Computed values

PdAuMg (#107) by LAK -> volume 17.4 Å³/atom
BaInAl₃ (#22) by PET-OMat-S (machine-learned potential) -> highest zone-centre vibration of the computed cell 318.4 cm⁻¹
Ni₂Al (#227), on the lattice of Ni2In by SevenNet-0 (machine-learned potential) (remark: without LO-TO splitting) -> highest zone-center phonon frequency 302 cm-1
AlAsO₄ (#65) by OFR2 -> volume 9.1 Å³/atom; vs experimental value: AlAsO4 (P3121): volume 13.61 Å³/atom (173 K, diffraction)
SrMg2In2 (I4/mmm) by HSE06 -> volume 28.8 Å³/atom
CaBiS₃ (#12) by HSE06 -> calculated band gap 2.16 eV
RbIn2TlSe4 (P-6m2) by PBEsol -> lowest optical phonon at the zone centre (negative if imaginary) 34.04 cm⁻¹
Li₂BaZrO₄ (#121) by PBEsol -> volume 13.8 Å³/atom
FeNi₇ (#225) by PBEsol+SOC -> density of states within about 0.2 eV of the Fermi level 1.235 states/eV per atom, largest spin moment on one atom 2.800 μB, largest orbital moment on one atom, in size 0.056 μB
WRu3Ge4 (R3) by mBEEF -> density of states within about 0.2 eV of the Fermi level 0.646 states/eV per atom
BaAg2SnS4 (I222), -3.6% uniaxial strain along [010] by HSE06 -> calculated band gap 1.37 eV; vs experimental value: unstrained BaAg2SnS4 (orthorhombic, I222): band gap 1.88 eV (single crystal)
2-MnP4 (P-1), +1% biaxial strain in the (010) plane by DD-RSH-CAM (remark: doubtful: the k-points may have missed a band edge, or a crossing of bands) -> calculated band gap 1.86 eV; vs experimental value: unstrained MnP4 (monoclinic 8-layer (8L), C2/c): band gap 0.28 eV (single crystal, thermal gap, twice the resistivity activation energy, resistivity vs temperature)